Computed values

BeZnTe2 in R3m, +2.4% biaxial strain in the (0001) plane
functional: r2SCAN
mean atomic volume: 26.6 Å^3/atom

Zr2PdNi3Al2 in P3m1
functional: MACE-MPA-0 (machine-learned potential)
mean atomic volume: 15.4 Å^3/atom

LaRu2Si2N in I4/mmm, -1.5% [110] uniaxial strain
functional: PBEsol
mean atomic volume: 15.7 Å^3/atom

Mg2Hg4Te5Se in Cm
functional: HSE06
mean atomic volume: 33.6 Å^3/atom

Ba4SiGeS4Se4 in Pm
functional: r2SCAN+D3(BJ)-ATM
mean atomic volume: 28.8 Å^3/atom

TiAl5 in Amm2
functional: HSE03
mean atomic volume: 16.1 Å^3/atom

Mg6PtIn2 in P-62m
functional: SCAN
mean atomic volume: 20.8 Å^3/atom

CuSnBi in P6_3mc
functional: PET-OMAD-S (machine-learned potential)
mean atomic volume: 23.9 Å^3/atom

Ga2AlP2Sb in I-4m2, at 4.5 gigapascals
functional: SCAN
mean atomic volume: 21.6 Å^3/atom

ZrAuGa2 in P4/mmm
functional: r2SCAN
mean atomic volume: 17.5 Å^3/atom

HgTe in P42/mnm
functional: LDA+U+SOC
mean atomic volume: 34.9 Å^3/atom
experiment: HgTe (F-43m): volume 34.01 Å³/atom (diffraction)

NbRh3 in Pm-3m, -3% (111) biaxial strain
functional: PET-OMat-S (machine-learned potential)
mean atomic volume: 14.2 Å^3/atom
experiment: unstrained NbRh3 (Pm-3m): volume 14.43 Å³/atom (diffraction)

CsAlSeS in Ama2, +1% [001] uniaxial strain
functional: MS2
mean atomic volume: 36.6 Å^3/atom

NaAgCdGeSe4 in I-4
functional: WC
mean atomic volume: 26.9 Å^3/atom

Co4ZrTaSi4 in Cmmm, -1.6% (001) biaxial strain
functional: PBEsol
mean atomic volume: 12.5 Å^3/atom

TiCu2Al in Fm-3m, -0.8% (001) biaxial strain
functional: LDA
mean atomic volume: 12.8 Å^3/atom
experiment: unstrained TiCu2Al (Fm-3m): volume 13.66 Å³/atom (diffraction)

Li2MgGeTe4 in I-4, -1% (001) biaxial strain
functional: PBEsol
mean atomic volume: 30.5 Å^3/atom

GaAlNP in P3m1, -1.5% [11-20] uniaxial strain
functional: r2SCAN
mean atomic volume: 15.1 Å^3/atom

ordered SnS0.75Se0.75Te0.5 in P3m1
functional: r2SCAN+rVV10
mean atomic volume: 26.3 Å^3/atom

In6BAs7 in R3m
functional: GFN1-xTB (tight binding)
mean atomic volume: 25.9 Å^3/atom

Hf2PbN in P6_3/mmc
functional: r2SCAN+SOC
mean atomic volume: 17.2 Å^3/atom

PbZnHg2S4 in I-42m
functional: PET-MAD-S 1.6 (machine-learned potential)
mean atomic volume: 25.9 Å^3/atom

CoPd7 in I4/mmm
functional: MACE-MPA-0 (machine-learned potential)
mean atomic volume: 15.0 Å^3/atom

HfGeS in P4/nmm
functional: r2SCAN+SOC
mean atomic volume: 17.3 Å^3/atom
experiment: volume 17.25 Å³/atom (diffraction)